Calculated properties

Q: What does vdW-DF-cx give for Br3HSi (P63, no. 173) (remark: doubtful: it relaxed to a cell whose proportions differ from the given one's by over 8%)?
A: The computed smallest valence-to-conduction band gap at the same k-point is 4.318 eV.

Q: What does PBEsol+D3(BJ) give for cubic CdF3Rb?
A: The computed smallest valence-to-conduction band gap at the same k-point is 4.820 eV.

Task: estimate the mBJ result for F8Ga2Pd (C2/m, no. 12) (at 1 GPa).
Answer: computed smallest valence-to-conduction band gap at the same k-point 1.720 eV

Q: What does HSE06+D3(BJ) give for C3H10Cl2N2O4 (P-1, no. 2)?
A: The computed smallest valence-to-conduction band gap at the same k-point is 7.652 eV and the hole effective mass (harmonic mean over directions) is 3.630 mₑ.

Task: estimate the hybrid DFT (HSE06) result for Cd4S3Se (Pm) (+3% shear strain between [100] and [001]).
Answer: computed smallest valence-to-conduction band gap at the same k-point 1.911 eV, hole effective mass (harmonic mean over directions) 0.433 mₑ, strain energy E_s 1.156 meV per atom and τ_shear 0.465 GPa

Q: What does DD-r²SCANH give for 2H-MoTe2 (P63/mmc) (+1.5% shear strain between [11-20] and [0001])?
A: The computed smallest valence-to-conduction band gap at the same k-point is 1.309 eV.
As measured, unstrained MoTe2 (P63/mmc) has a smallest direct gap of 1.03 eV (room-temperature photoluminescence).

Task: estimate the HSE06@PBE result for O4TaY (P21, no. 4).
Answer: computed smallest valence-to-conduction band gap at the same k-point 5.247 eV
Measurements on O4TaY (C2/c) find a band gap of 5.0 eV (transmittance).

Task: estimate the PBEsol+D3(BJ) result for In2Ga4SeS5 (Cm) (+5.4% shear strain between [010] and [100]).
Answer: computed smallest valence-to-conduction band gap at the same k-point 0.944 eV

Task: estimate the mBJ result for Ca2O6SbY (Fm-3m, no. 225).
Answer: computed smallest valence-to-conduction band gap at the same k-point 5.382 eV

Q: What does GW (G0W0@r²SCAN) give for F3P (Ama2, no. 40)?
A: The computed smallest valence-to-conduction band gap at the same k-point is 10.56 eV and the median photon energy hν for optical transitions is 17.41 eV.

Q: What does hybrid DFT (HSE06) give for Hg3Zn2S5 (I-4m2)?
A: The computed smallest valence-to-conduction band gap at the same k-point is 1.275 eV.

Task: estimate the DFT-PBEsol result for In2Hf2O7 (C2/m) (on the lattice of Ga2Hf2O7).
Answer: computed smallest valence-to-conduction band gap at the same k-point 1.472 eV